At the r²SCAN level, magnesium replacing lithium (Mg_Li) in B1 LiCl (1 in every 16 substituted) (remark: doubtful: it includes the strain energy of another functional's geometry) shows a ΔE_sub of 3.60 eV.

According to PBE+D3(BJ), rhombohedral Se2 Sn1 Zn1 (R3m) has a length of lattice vector a of 3.980 Å, a lattice parameter c of 23.48 Å, a density of 5.292 g/cc, an average nearest-neighbor distance of 2.563 Å and an average interlayer distance d of 7.825 Å.

According to r2SCAN+D3(BJ), a trigonal Ag1 In1 Sn1(11-20) slab (P3m1) (t_film = 6.9 Å) (remark: doubtful: it includes the strain energy of another functional's geometry) has a surface energy σ of 0.59 J m-2.

At the PBE+SOC level, TaSTe (P-6m2) (remark: doubtful) shows a N(E) within ~0.4 eV of E_F of 0.753 states/eV per atom.

At the PBE level, a film with its surfaces parallel to the (110) planes of Fe (with a thickness of about 8 Å) shows a net magnetic moment μ of 2.48 μB/atom.

According to PET-OMat-S (machine-learned potential), a monoclinic Co6 Pd1(100) slab (C2/m) (t_film = 7.8 Å) has a surface energy σ of 2.51 J m-2.

At the r2SCAN+D3(BJ) level, a neutral Zr-on-Pt antisite in ZrPtSe3Te (P3m1) (24-atom cell, from the pure elements) shows a formation energy E_f of -1.84 eV.

According to r2SCAN+D3(BJ), a neutral nitrogen vacancy (V_N) (next to 6 Ti) in monoclinic N5 Ti4 Zr1 (C2/m) (30-atom simulation cell, with respect to the elemental phases) (remark: doubtful: it includes the strain energy of another functional's geometry) has a formation energy E_f of 3.38 eV.

According to r2SCAN+rVV10, cadmium replacing aluminum (Cd_Al) (site 2 of 2) in trigonal Al5 Ga1 N6 (P31m) (doped with 6.67% cadmium) has a highest spin magnetic moment among all atomic sites of 0.162 μ_B.

According to PBE, oxygen replacing nitrogen (O_N) (site 7 of 8) in monoclinic Ge3 N8 Si3 (Pm) (1 in every 16 substituted) has a ΔE_sub of 0.40 eV.

According to r²SCAN, a trigonal As2 Mn2 Sr1(11-20) slab (P-3m1) (t_film = 5.9 Å) (remark: not the ground state; doubtful: it includes the strain energy of another functional's geometry) has a surface energy σ of 0.72 J m-2.

According to PBEsol, a neutral Cu vacancy in CoCu (P-6m2) (36-atom cell) (remark: doubtful) has a net spin magnetic moment per cell of 27.05 μ_B.

At the PET-OMat-S+D3(BJ) (machine-learned potential) level, tin replacing indium (Sn_In) in rhombohedral B3 In1 P2 Sb2 (R3m) (1 in every 4 substituted) shows a ΔE_sub of 0.25 eV.

According to r²SCAN, As substituting for Si (next to 4 Pt, 3 Si and 3 Zr) in ZrPtSi2 (Pmn21) (25% As) has a N(E) within ~0.4 eV of E_F of 0.460 states/eV per atom.

According to MS2, δ-HfN has a N(E) within ~0.4 eV of E_F of 0.291 states/eV per atom.

According to LDA, a tetragonal HfO2(100) slab (t_film = 5.3 Å) has a surface energy σ of 2.13 J m-2.

According to LDA, ScInN2 (P4/mmm) (remark: doubtful) has a one-third of the trace of the high-frequency dielectric tensor of 10.89 and a polarization-averaged long-wavelength refractive index of 3.300.

According to LDA, a tetragonal O4 Ti1 Zr1(100) slab (I-4m2) (t_film = 5.8 Å) has an average nearest-neighbor distance of 1.884 Å, a separation of the film's two opposite outermost atomic planes of 4.824 Å and a min. internuclear distance of 1.742 Å.

According to r²SCAN, orthorhombic Be2 F6 Zn1 (C222) has a V/N of 14.9 Å^3/atom.

According to r²SCAN, a trigonal Si3 Sn1(11-20) slab (P3m1) (film thickness: 4.0 Å, termination: H) has a centre-to-centre vertical distance between the film's highest and lowest atoms other than hydrogen of 2.130 Å and a closest contact distance among atoms other than hydrogen of 2.343 Å.

According to PBE, the (010) surface of MgZn3O4 (Amm2) (11.9 Å film) (remark: doubtful: the gap is so narrow that the bands may be crossed or inverted) has a theoretical direct gap E_g,dir of 0.095 eV. In the lab, Mg0.25Zn0.75O (alloy, wurtzite, P63mc) shows a band gap of 3.8 eV (film, 300 K, optical absorption).

According to PBE, heazlewoodite (Ni3S2) has a N(E) within ~0.2 eV of E_F of 0.394 states/eV per atom.

According to BLYP, a trigonal Lu1 O3 Y1(11-20) slab (P3m1) (t_film = 5.4 Å) has an EA of 0.91 eV.

According to PBEsol, a neutral germanium vacancy (V_Ge) (next to 2 Si and 2 Sn) in orthorhombic Ge4 Si3 Sn1 (Pmm2) (32-atom simulation cell, with respect to the elemental phases) has a formation energy E_f of 1.94 eV.

According to HSE06@PBE, a trigonal Al2 Ga1 P3(11-20) slab (P3m1) (t_film = 5.8 Å) has a theoretical direct gap E_g,dir of 1.336 eV.

According to LDA, a sheet of 2H-VS2 (P63/mmc) (2 layers) has a net magnetic moment μ of 0.22 μB/atom.

According to PBEsol+D3(BJ), a 2D slab of monoclinic In4 S1 Se3 (Pm) (1 ML) (remark: doubtful: it includes the strain energy of another functional's geometry) has an enthalpy of formation of -0.40 eV/atom.

According to PBE, the (100) surface of HfMoSi (Pnma) (3.5 Å film) has a N(E) within ~0.2 eV of E_F of 0.880 states/eV per atom.

According to PBEsol, an orthorhombic Mo1 Si4 W1(100) slab (Cmmm) (t_film = 9.0 Å) (remark: doubtful: it includes the strain energy of another functional's geometry) has a surface energy σ of 2.48 J m-2.

At the r2SCAN+D3(BJ) level, arsenic replacing sulfur (As_S) (next to 3 Ti) in trigonal S2 Se2 Ti1 Zr1 (P3m1) (1 in every 8 substituted) (remark: doubtful) shows a ΔE_sub of 2.21 eV.

At the PBEsol level, ThSbSe (P4/nmm) shows a N(E) within ~0.4 eV of E_F of 0.612 states/eV per atom.

At the HSEsol level, a 2D slab of trigonal Al2 H8 Mg1 (P-3m1) (N = 2 layers) shows a valence band maximum below the vacuum level of 8.57 eV.